Within DFT-HSE06, MoCoPt₆ (P4/mmm) (remark: not the ground state) is found to have a calculated band gap of 0.00 eV.
Ba₂MgBi₂ (Cmc2₁) (uniaxial strain ε = -1.6% along [010]) was studied in DFT-PBEsol, where its volume equals 38.7 Å³/atom.
URh₂Ga₂ (Fmmm) was studied in DFT-PBEsol, where its magnetic moment equals 0.00 μB/atom.
Measurements on HgSe (F-43m) find a shear modulus of 14.8 GPa (isotropic average of measured elastic constants). mercury(II) selenide (R3m) was studied in PET-MAD-S 1.6 (machine-learned potential), where its shear modulus (Hill average) equals 12.70 GPa, its Young's modulus (Hill average) equals 34.90 GPa, its elastic constant C11 equals 65.33 GPa, its elastic constant C12 equals 40.16 GPa, its elastic constant C13 equals 32.87 GPa and its elastic constant C33 equals 74.19 GPa.
Within DFT (LDA), Cd₃Sn₂SeTe₄ (Imm2) is found to have a calculated band gap of 0.00 eV.
Within DFT-r2SCAN, YWAs₃ (P2₁/m) (ε_biax = -0.5% in the (001) plane) is found to have a reflectance at 589 nm of 37.10 %, a refractive index at 589 nm of 2.560, an extinction coefficient at 589 nm of 1.899, a refractive index at 193 nm of 1.508 and an extinction coefficient at 193 nm of 1.655.
Within DFT-PBEsol, yttrium selenide fluoride (C2/m) (remark: doubtful: it includes the strain energy of another functional's geometry) is found to have a formation energy of -2.85 eV/atom.
AlPbSb (P3̄m1) was studied in BLYP, where its volume equals 37.2 Å³/atom.